Crystal; Symmetry; System; Theory; Remark; Top optical phonon [cm⁻¹]; expt.
WPdPt; Cmcm; +3.6% biaxial strain in the (100) plane, other dimensions held; GGA-PBEsol; without LO-TO splitting; 193; -
MgNi; P4/mmm; -; GGA-PBEsol; without LO-TO splitting; 288; -
Sr2ScNbO6; C2/m; +1.2% shear strain between [001] and [010]; r²SCAN; without LO-TO splitting; 819; -
Ag2CdPbO4; I-42m; -; SevenNet-0 (machine-learned potential); without LO-TO splitting; 457; -
CaZnAsCl; R-3m; -; DFT-LDA; without LO-TO splitting; 283; -
ZrZnNi4; F-43m; at 2.5 GPa; HSE12s; without LO-TO splitting; 393; -
1T-SnSe2; P-3m1; -; rVV10; "doubtful: it relaxed to a cell whose proportions differ from the given one's by over 8%; without LO-TO splitting"; 221; -
InGa2BP4; R3m; +1% biaxial strain in the (0001) plane; GFN1-xTB (tight binding); without LO-TO splitting; 646; -
Ti3Zn2Si; P4/mmm; -; HSE; without LO-TO splitting; 372; -
Sb3InSe2S2Te2; Cm; on the lattice of Sb3GaSe2S2Te2; PET-OMat-S+D3(BJ) (machine-learned potential); without LO-TO splitting; 252; -
Ca3ZnO4; I4/mmm; -; vdW-DF; without LO-TO splitting; 418; -
Ni3Ga2Ge; P-3m1; -; GGA-PBEsol; without LO-TO splitting; 219; -
Sr3GaO; Pm-3m; -; GGA-PBEsol; without LO-TO splitting; 241; -
calcium sulfate (CaSO4); Pmn21; -; GGA-PBEsol; without LO-TO splitting; 1106; CaSO4 (Cmcm): highest zone-centre phonon 1160 cm⁻¹ (Raman)
Na2PbGeSe4; Cm; -; GGA-PBEsol; without LO-TO splitting; 263; -
ordered Mg0.5Zn0.5O; Cmmm; -; GGA-PBEsol; without LO-TO splitting; 590; -